## C2H2N2S2 [Pbca], at 3 GPa
r²SCAN+D3(BJ)-ATM results
V/N: 12 Å3/atom
expt.: C2H2N2S2 (Pbca) at ambient pressure: volume = 14.53 Å³/atom (296 K, diffraction)

## SbGaO$_{3}$ [Pm$\bar{3}$m]
DFT-PBEsol results
formation enthalpy: -1.2 eV/atom

## AuSr$_{2}$P [R3m]
WC results
electron effective mass: 0.40 m0

## AlZn$_{2}$NS$_{2}$ [Cmc2$_{1}$]
DFT-PBEsol results
theoretical minimum direct energy gap: 2.402 eV

## Al$_{3}$AgCd$_{4}$ [P4/mmm]
DFT (r2SCAN) results
V/N: 19 Å3/atom

## Ta$_{8}$V [I4/mmm]
mBEEF results
DOS within ~0.2 eV of E$_{F}$: 1.439 states/eV per atom

## CO$_{2}$ [Pnma], under 4 GPa pressure
HSE06+D3 results
V/N: 12 Å3/atom
expt.: CO2 (Pa-3) at ambient pressure: volume = 14.82 Å³/atom (150 K, diffraction)

## Al$_{2}$BiLaO$_{6}$ [P4/mmm]
TASK results
remark: doubtful
electron effective mass: 0.61 m0

## Ga$_{4}$NAs$_{3}$ [Pmm2]
PET-OMAD-S (machine-learned potential) results
formation enthalpy: -0.2 eV/atom

## MnFe3Al4 [P4/mmm]
MACE-MPA-0 (machine-learned potential) results
bulk modulus B: 135 GPa

## ordered Sc$_{3}$Sn$_{0.5}$Ge$_{0.5}$S$_{2}$ [C2/m]
DFT-PBEsol results
DOS within ~0.4 eV of E$_{F}$: 0.569 states/eV per atom

## RhReHf$_{2}$ [P4/mmm], in the unit cell of Hf$_{2}$MnRh
DFT-PBEsol results
bulk modulus B: 276 GPa